Simulation summary

SnCd3SSe3 (space group I4mm), on the lattice of SnGe3SSe3 by DFT-r2SCAN → density of electronic states g(E) within roughly 0.2 eV on either side of the Fermi level 0.130 states/eV per atom
PbBa₂Te₃ (space group P3̄m1), +2% equibiaxial strain in (0001) by TPSS → m_h* (harmonic average over directions) 1.781 m₀
BaPb5ZrO8 (space group Immm) by DFT-r2SCAN → m_h* (harmonic average over directions) 0.399 m₀
Hf3PtS8 (space group P-3m1) by PET-MAD-S 1.6 (machine-learned potential) (remark: doubtful: it includes the strain energy of another functional's geometry) → formation enthalpy -1.50 eV per atom
CdMn2GeO6 (space group R3) by DFT-PBEsol → m_h* (harmonic average over directions) 1.576 m₀, maximum site-projected spin moment 4.213 Bohr magnetons
AgH2OCl (space group Pmma), +2% biaxial strain in the (001) plane, other dimensions held by DD-r2SCANH → calculated band gap E_g 4.32 eV
C8H21NO4Se (space group P-1) by HSE06+D3(BJ) → calculated direct band gap 6.003 eV
FeSe (space group P6₃/mmc) by DFT-r2SCAN (remark: doubtful: it relaxed to a cell whose proportions differ from the given one's by over 8%) → mean atomic volume 18.2 Å³/atom; vs measured: volume 17.02 Å³/atom (diffraction)
Ni₃Pt₃Ge₄ (space group Cm), at 2.5 GPa by DFT-r2SCAN → mean atomic volume 14.4 Å³/atom
CH₃F (space group P2₁/c) by rVV10 → cell parameter a 3.858 Å, b lattice parameter 7.443 Å, lattice constant c 6.656 Å, mass density 1.287 g/cc, mean nearest-neighbour (NN) spacing 1.162 Å, β angle of the conventional unit cell 113.2 °
BiFeCu (space group P4/nmm) by rVV10 → mean atomic volume 18.2 Å³/atom
Cr2MoVN4 (space group P-6m2), -1.5% biaxial strain in the (0001) plane by r2SCAN+rVV10 → mean atomic volume 8.4 Å³/atom